Compound & Space group & System & lab value & Method & Calculated band gap [eV] \\
\hline
CuKS & Cmcm, orthorhombic & - & - & WC & 0.73 \\
Y2NS & P63/mmc & on the lattice of Sc2NS & - & DFT (LDA) & 0.00 \\
Sc3PdNi2 & P4/mmm & - & - & hybrid DFT (HSE06) & 0.00 \\
Al5C3N & P63mc, hexagonal & - & Al5C3N (alloy, P63/mmc): band gap 2.2 eV & rev-vdW-DF2 & 0.95 \\
NiLaCa2Ba & P4/mmm, tetragonal & - & - & HISS & 0.00 \\
HgNa2Br2Cl2 & Cmmm, orthorhombic & - & - & hybrid DFT (HSE06) & 2.80 \\
HgAl4As4Se & R3m & on the lattice of HgGa4As4Se & - & DFT (r2SCAN) & 1.51 \\
Ga7P3As2Sb2 & R3m, rhombohedral & +1.2% [11-20]/[0001] shear strain & - & HISS & 0.68 \\